At the GW (G0W0 from r2SCAN) level, double perovskite barium zinc tungstate (start: r²SCAN) shows a calculated band gap of 4.79 eV.
According to HSE06, rubidium ferrite (RbFeO2) [I-42d] has a calculated band gap of 4.65 eV.
At the DD-r2SCANH level, hexagonal Li2O2 [P63/mmc] shows a calculated band gap of 6.88 eV. When Li2O2 (P63/mmc) is measured, the optical gap is 3.0 eV (powder, 295 K, UV/Vis diffuse reflectance).
According to HSE06, the sodium gallium bromide NaGa4Br5 [Cmcm] has a calculated band gap of 1.86 eV.
At the DD-r2SCANH with spin-orbit coupling level, brownmillerite GaScSr2O5 shows a calculated band gap of 5.75 eV.
According to r2SCAN, ThPO3F3 [Pc] has a calculated band gap of 5.65 eV.
At the HSE06 level, Ta4Rh5Sb5 [I-4] shows a calculated band gap of 1.58 eV.
According to DD-r2SCANH, ilmenite magnesium titanate has a calculated band gap of 6.18 eV. As measured, it has a band gap of 3.7 eV (298 K).
At the HSE06 level, LiCs2AsO4 [Cmc21] shows a calculated band gap of 5.82 eV.
According to HSE06, the zirconium osmium platinum antimonide Zr2OsPtSb2 [Pmn21] has a calculated band gap of 1.65 eV.
At the HSE06 level, the sodium palladium bromide Na2PdBr6 [R-3] shows a calculated band gap of 1.72 eV.
According to r2SCAN, the tin niobium sulfide SnNb3S6 [P-6m2] has a calculated band gap of 0.00 eV.